Computed values

Na$_2$TaNbO$_6$ (space group P4/m)
functional: GGA-PBEsol
volume: 12 Å^3/atom

ordered Si$_{0.5}$Ge$_{0.5}$ (space group P3m1)
functional: GFN1-xTB (tight binding)
volume: 23 Å^3/atom

TiSO$_5$ (space group Pnma)
functional: GGA-PBEsol
volume: 14 Å^3/atom
lab value: volume = 12.95 Å³/atom (298 K, diffraction)

BaSrZr$_2$O$_6$ (space group Fm$\bar{3}$m), 8 GPa
functional: rigid-ion Morse (force field)
volume: 14 Å^3/atom